Calculated properties

cubic TaKO$_{3}$, Ir incorporated on the Ta sublattice, 1/7 substitution by MS0 => net spin magnetization integrated over the cell 2 μ_B, largest atomic spin magnetic moment 1.046 μ_B
orthorhombic SnO in Pca2$_{1}$, #29, sheet, 1L by r2SCAN+SOC => average electron effective mass 0.73 mₑ
Rh2Cu in P-3m1, Zn substituting for Cu, 1 in 9 by DFT-PBEsol => mean density of states in a window of roughly ±0.4 eV centred on E$_{F}$ 1.165 states/eV per atom
orthorhombic PdNb$_{8}$(001) slab in Fmmm, #69, 13.7 Å slab by r2SCAN+SOC (remark: doubtful: it includes the strain energy of another functional's geometry) => surface energy σ 2.56 J/m^2
LaTa2Ir2 in I4/mmm by revTPSS => mean density of states in a window of roughly ±0.4 eV centred on E$_{F}$ 0.610 states/eV per atom
trigonal Mo$_{2}$W$_{3}$Nb$_{4}$(10$\bar{1}$0) slab in P$\bar{3}$m1, #164, 11.7 Å slab by r2SCAN+SOC (remark: doubtful) => mean density of states in a window of roughly ±0.2 eV centred on E$_{F}$ 0.768 states/eV per atom
rhombohedral Al$_{3}$In$_{3}$PAs$_{5}$ in R3, #146, Sn incorporated on the Al sublattice (site 3 of 3), 1/6 substitution by r2SCAN+rVV10 (remark: doubtful) => net spin magnetization integrated over the cell 0.250 μ_B, largest atomic spin magnetic moment 0.041 μ_B
monoclinic GaIn$_{5}$As$_{5}$Sb in Cm, #8, S incorporated on the As sublattice (site 1 of 5), 1/15 substitution by DFT-PBEsol (remark: doubtful) => substitutional energy -0.26 eV
orthorhombic ordered Ba$_{0.5}$Sr$_{0.5}$Au$_{2}$(100) slab in Immm, #71, 9.5 Å slab by r2SCAN+SOC (remark: doubtful: it includes the strain energy of another functional's geometry) => surface energy σ 0.78 J/m^2
FeRh4Si2 in R-3m, (10-11) surface, 6.9 Å film by DFT-PBEsol => average nearest-neighbor distance 2.380 Å, film thickness (nucleus to nucleus) 5.881 Å, shortest interatomic distance 2.349 Å
monoclinic Sn$_{2}$NbS$_{6}$ in C2/m, #12, sheet, 2-layer slab by HISS => calculated bandgap 0.00 eV
Cu$_{2}$CeSi$_{2}$, (100) film, thickness ~8 Å, Nd replacing the outermost Ce atoms by DFT-PBEsol => magnetic moment 0.39 Bohr magnetons per atom
SrPbHf2O6 in Cm by DFT (r2SCAN) => mean atomic volume 15.0 A^3/atom
fergusonite NbLaO$_{4}$ by DFT (LDA) => calculated largest gap near E$_{F}$ 4.065 eV, calculated occupied-unoccupied gap 4.065 eV [experimental value: band gap 4.35 eV (monoclinic fergusonite, powder, UV-vis diffuse reflectance)]
Cd2Si2PAs3 in C2, Se substituting for P, 1 in 4 by DFT (r2SCAN) => a 12.49 Å, b 5.859 Å, c 5.897 Å, average distance from the impurity site to the 4 nearest atoms 2.602 Å, ΔV/V (per-atom volumes) 1.607 %
MgLaZn2In in I-4m2, (100) surface, 8.8 Å film by r2SCAN+D4+SOC => surface energy σ 1.18 J/m^2
CaIrPtSi2 in P4/nmm, neutral Pt-on-Ir antisite, 30-atom cell by rMS-RPBEl => mean density of states in a window of roughly ±0.4 eV centred on E$_{F}$ 0.343 states/eV per atom
cubic ordered Rb$_{0.75}$K$_{0.25}$H in Pm$\bar{3}$m, #221, F incorporated on the H sublattice (next to 2 K and 4 Rb), 1/16 substitution by DD-RSH-CAM => calculated largest gap near E$_{F}$ 5.490 eV, calculated occupied-unoccupied gap 5.490 eV
Tl2S2Te in Cmc21, (110) surface, 17.8 Å film by hybrid DFT (HSE06) => E$_{vac}$ − E$_{CBM}$ 3.35 eV
orthorhombic Cu$_{2}$AgPS$_{4}$ in Pmn2$_{1}$, #31, Cd incorporated on the Ag sublattice, 1/4 substitution by hybrid DFT (HSE06) => calculated occupied-unoccupied gap 0.000 eV
tetragonal CoRuSc$_{2}$(110) slab in P4/mmm, #123, 11.1 Å slab by hybrid DFT (HSE06) => work function φ 3.73 eV
LiLa4Ti3O12 in P-1 by DFT-PBEsol => mean density of states in a window of roughly ±0.4 eV centred on E$_{F}$ 0.286 states/eV per atom, spin polarization P close to the Fermi level 14.92 %, largest atomic spin magnetic moment 0.173 μ_B
tetragonal Cu$_{2}$AuMg in P4/mmm, #123, neutral Mg-on-Au antisite defect, 32-atom supercell by hybrid DFT (HSE06) => mean density of states in a window of roughly ±0.4 eV centred on E$_{F}$ 0.249 states/eV per atom
cubic Ga$_{12}$Mg in Im$\bar{3}$, #204, neutral Mg-on-Ga antisite defect, 26-atom supercell by DFT (r2SCAN) => average outward movement of the atoms coordinating the defect site 0.001 Å, largest displacement of a host atom 0.261 Å
CrAg$_{2}$O$_{2}$, (10-10) film, thickness ~10 Å, Au replacing the outermost Ag atoms by PBEsol+DMFT => calculated bandgap 0.00 eV
rhombohedral CdCN$_{2}$ in R$\bar{3}$m, #166, Mn incorporated on the Cd sublattice, 1/13 substitution by DFT-PBEsol => net spin magnetization integrated over the cell 5 μ_B, largest atomic spin magnetic moment 4.233 μ_B
triclinic SnSiTe$_{3}$ in P$\bar{1}$, #2 by DFT (r2SCAN) => calculated occupied-unoccupied gap 0.200 eV
Cu3AgNb4O12 in P1 by DFT (r2SCAN) => formation energy -2.13 eV atom⁻¹
YLuS3 in Cmcm, neutral Lu interstitial, 30-atom cell by r2SCAN+SOC => calculated largest gap near E$_{F}$ 1.063 eV, calculated occupied-unoccupied gap 0.000 eV
rhombohedral GaTlK$_{2}$F$_{6}$ in R$\bar{3}$, #148, S incorporated on the F sublattice, 1/18 substitution by B1WC => calculated largest gap near E$_{F}$ 3.237 eV, calculated occupied-unoccupied gap 1.568 eV, net spin magnetization integrated over the cell 1 μ_B, largest atomic spin magnetic moment 0.410 μ_B
Nb5Cr in Cmmm, neutral H interstitial, 24-atom cell by DFT (r2SCAN) => largest displacement of a host atom 0.057 Å
tetragonal Sn$_{2}$CuPt$_{9}$ in P4/mmm, #123, neutral interstitial O atom, 24-atom supercell, referenced to the pure elements by DFT (r2SCAN) => E$_{f}$ 1.51 eV